formula; space group; case; method; remark; volume [Å³ per atom]; lab value
Mg₂InHf₃Ir₆; Immm; -; DFT (PBEsol); -; 16; -
Cs2KCo3Se6; C2/m; -; r2SCAN meta-GGA; -; 23; -
AsO2; Im-3m; -; DFT-LDA; -; 11; AsO2 (Pnma): volume = 13.63 Å³/atom (diffraction)
2H delafossite YCuO₂; -; -1.6% biaxial strain in the (10-10) plane; DFT (PBEsol); -; 15; -
Ge5Si; I-4m2; -; PET-OMAD-S (machine-learned potential); -; 22; -
Rb₂PtS₂; Immm; -; HSE12s+SOC; -; 26; volume = 26.33 Å³/atom (diffraction)
ZrNbAlC; P6̄m2; -; TPSS; -; 16; -
MgSnSe₂; P3m1; -; BEEF-vdW; -; 29; -
Sn₃Pb₃C₄Ge₂; Cm; -; r2SCAN meta-GGA; -; 21; -
Hf₂ZrTaN₄; Pmm2; -; TM; -; 11; -
SiSn; Pmna; -; vdW-DF-cx; -; 26; -
Pb₂GeSn; R3̄m; -; vdW-DF-C09; -; 36; -
CaCu₂O₄; I4₁/a; -; PET-OMat-S (machine-learned potential); -; 11; -
Sr₂NiCu; Amm2; -; r2SCAN meta-GGA; -; 27; -
c-silicon; -; -; DFT (PBEsol); -; 20; volume = 20.02 Å³/atom (300 K, diffraction)
Mg₂Y₂LuIn; P3̄m1; +0.75% biaxial strain in the (0001) plane; rev-vdW-DF2; -; 26; -
K₄H₂ClBr; P2/m; +3% biaxial strain in the (001) plane; DFT (PBEsol); -; 29; -
Nb₂Ru; P3̄m1; -; MS0; -; 16; -
KAgC₂; P4/mmm; -; DFT (PBEsol); doubtful: it relaxed to a cell whose proportions differ from the given one's by over 8%; 23; -
RhPdCu₆; P4/mmm; -; GAM; -; 13; -
CsRbZn₂Sb₂; P3̄m1; -; PBEsol+D3(BJ); -; 32; -
TiPdSi₂; Pmn2₁; -; PET-OMat-S (machine-learned potential); -; 15; -
KRbMg₃GeP₄; P2; +2.4% uniaxial strain along [001]; HSE06 hybrid DFT; -; 26; -
Ta₂Se₅; Cmmm; -; r2SCAN meta-GGA; -; 28; -